{"compound": "LiZn2InTe4", "space_group": "I-42m", "method": "HSE06+D3", "computed min. direct gap [eV]": 2.43, "crystallographic density D_x [g/cc]": 5.46, "decomposition energy (negative if stable) [meV per atom]": 6}
{"compound": "monoclinic Cu2CdGeSe3S", "space_group": "Cm", "method": "HSE06", "computed min. direct gap [eV]": 1.08, "crystallographic density D_x [g/cc]": 5.36, "decomposition energy (negative if stable) [meV per atom]": 3}
{"compound": "trigonal Yb-Mg-Bi compound YbMg2Bi2", "space_group": "P-3m1", "method": "HSE06", "computed min. direct gap [eV]": 0.78, "experiment": "band gap = 0.2 eV (powder, thermal gap from Arrhenius fit of intrinsic resistivity)"}
{"compound": "monoclinic Cd2Si2As3P", "space_group": "C2", "method": "r2SCAN", "computed min. direct gap [eV]": 1.38}